DFT results

## cubic LaAlO3 (Pm-3m), +2.4% biaxial strain in the (001) plane, other dimensions held
HSE06@PBE results
calculated band gap: 4.9 eV
observed: unstrained LaAlO3 (amorphous): band gap = 5.6 eV

## Ag4As4Se7S (R3m)
HSE03 results
calculated band gap: 0.2 eV

## CdB2I8 (P-3m1), fixed ZnB2I8 cell
HSE06@PBE results
calculated band gap: 1.2 eV

## As2Te3, 2D sheet, uniaxial Δa/a_0 = -0.75%, with a the shortest lattice vector
HSE results
calculated band gap: 1.1 eV

## GeSiO4 (Pmn21)
PBEsol+D3(BJ) results
calculated band gap: 3.0 eV

## InGaN2 (P3m1), -3% uniaxial strain along [11-20]
GGA-PBE results
calculated band gap: 0.3 eV
observed: In0.5Ga0.5N (alloy, wurtzite, P63mc): band gap = 1.75 eV (film, 295 K, optical absorption)

## ordered TiSi0.5Ge1.5 (C2), +1% uniaxial strain parallel to [001]
SCAN results
calculated band gap: 0.0 eV

## YScTa2Ga4As4 (C222)
GGA-PBEsol results
calculated band gap: 0.0 eV

## W4Cu3 (Fmm2)
revPBE results
calculated band gap: 0.0 eV

## SbTaCl8 (Cmmm), pressurized to 1 GPa
HSE06@PBE results
calculated band gap: 2.0 eV

## anosovite-type Ta3N5, (001) plane strained biaxially by -3%, remaining dimensions unchanged
RPBE results
calculated band gap: 1.1 eV

## Sb2Te2Se, 2D sheet, biaxial in-plane strain ε = +2%
HSE06@PBE results
calculated band gap: 1.1 eV